First-principles data

At the r²SCAN level, cubic Sr₂RuAlO₆ [Fm3̄m] (remark: not the ground state) shows an average volume per atom of 11.4 Å^3/atom.
At the PET-OMat-S (machine-learned potential) level, tetragonal Hf₂TaMoC₄ [I4/mmm] shows an average volume per atom of 11.6 Å^3/atom.
According to r2SCAN+SOC, rhombohedral LuRhF₆ [R3̄] has an average volume per atom of 14.3 Å^3/atom.
According to GFN1-xTB (tight binding), rhombohedral Ru [R3̄m] has an average volume per atom of 14.1 Å^3/atom. Measurements on Ru (P63/mmc) find a volume of 13.57 Å³/atom (diffraction).
At the GGA-PBEsol level, trigonal BGa₃P₃Sb [P3m1] shows an average volume per atom of 19.6 Å^3/atom.
At the GGA-PBEsol level, monoclinic Pb₂Sn₂Se₂TeS [Cm] shows an average volume per atom of 27.8 Å^3/atom.
At the HSEsol level, CaIr3B [Pm-3m] shows an average volume per atom of 14.1 Å^3/atom.
At the EAM (force field) level, monoclinic TaAu₅ [C2/m] (+1.5% (001) biaxial strain) (remark: doubtful: it relaxed to a cell whose proportions differ from the given one's by over 8%) shows an average volume per atom of 17.7 Å^3/atom.
According to WC, CsCl-type CoGa has an average volume per atom of 11.6 Å^3/atom. When it is measured, the volume is 11.92 Å³/atom (diffraction).
According to HSE06+D3(BJ), triclinic As₄O₂SeS₃ [P1] has an average volume per atom of 19.8 Å^3/atom.
At the PET-OMat-S+D3(BJ) (machine-learned potential) level, trigonal PSeCl [P3m1] shows an average volume per atom of 22.2 Å^3/atom.
According to HSE12, Ta2NbV3Mn6 [Cmmm] (+3% biaxial strain in the (010) plane) has an average volume per atom of 13.3 Å^3/atom.
According to CHGNet 0.3.0 (machine-learned potential), rhombohedral K₂BaW₂O₈ [R3̄m] has an average volume per atom of 18.8 Å^3/atom.
At the PET-MAD-S 1.6 (machine-learned potential) level, rhombohedral Cu₃S₂ [R32] shows an average volume per atom of 15.0 Å^3/atom.
At the r²SCAN level, rhombohedral MgCN₂ [R3̄m] (+1% (112̄0) biaxial strain) shows an average volume per atom of 11.0 Å^3/atom.
According to HSE, tetragonal NiPt₅Fe₂ [I4/mmm] (-3.6% (001) biaxial strain) has an average volume per atom of 13.8 Å^3/atom.
According to rVV10, rhombohedral Ca₃Sb₂S₄Te₂ [R3̄m] (-0.75% (0001) biaxial strain) has an average volume per atom of 26.7 Å^3/atom.
According to AM05, tetragonal NiAuAgIn [I4̄m2] has an average volume per atom of 15.9 Å^3/atom.
According to GGA-PBEsol, orthorhombic K₂AuBrCl₃ [Amm2] has an average volume per atom of 29.9 Å^3/atom.
At the GGA-PBEsol level, trigonal Al₃Ru₂ [P3̄m1] shows an average volume per atom of 15.2 Å^3/atom.
According to GGA-PBEsol, hexagonal Zr₃Pb [P6₃/mmc] has an average volume per atom of 22.1 Å^3/atom.
At the MACE-MPA-0 (machine-learned potential) level, rhombohedral ordered W₀.₅Mo₀.₅O₃ [R3m] (8 GPa) shows an average volume per atom of 13.9 Å^3/atom.
According to PBEsol+D3(BJ), orthorhombic CsPSSe₂ [Immm] (remark: doubtful: it relaxed to a cell whose proportions differ from the given one's by over 8%) has an average volume per atom of 27.7 Å^3/atom.
According to MACE-MPA-0 (machine-learned potential), rhombohedral SrTiF₆ [R3̄m] (-0.75% (0001) biaxial strain) has an average volume per atom of 13.7 Å^3/atom.